Computed values

Compound, Space group, Case, Theory, Remark, Result, experiment
CdZnSeTe, Pmm2, "-2.4% biaxial strain in the (100) plane, other dimensions held", BLYP+D3, -, computed lowest direct bandgap 0.834 eV, -
ZrMo2O8 (zirconium molybdenum oxide), -, "ultrathin sheet, isotropic in-plane strain of +2%", r2SCAN meta-GGA, -, electron affinity (EA) 5.45 eV, -
K2Se3, Cmc21, -1% biaxial strain in the (010) plane, CHGNet 0.3.0 (machine-learned potential), doubtful: it relaxed to a cell whose proportions differ from the given one's by over 8%, V/N 33.2 A^3/atom, unstrained K2Se3 (Cmc21): volume = 30.89 Å³/atom (diffraction)
BN, Fmm2, -, r2SCAN+rVV10, -, energy relative to the P63/mmc phase -0.23 meV atom⁻¹, -
orthorhombic In5GaAsBi5, #25, -, PBE+D3(BJ), -, ΔHf 0.01 eV/atom, -
trigonal HfMoCN, #156, -, MACE-MPA-0 (machine-learned potential), -, ΔHf -0.58 eV/atom, -
rhombohedral ScAl3O6 (scandium aluminum oxide), #148, -, DFT-LDA, doubtful: it includes the strain energy of another functional's geometry, relative energy vs. R3 ordering 13.76 meV atom⁻¹, -
ordered W0.5Mo0.5Se2, -, ultrathin sheet, GFN1-xTB (tight binding), -, computed Eg 1.64 eV, -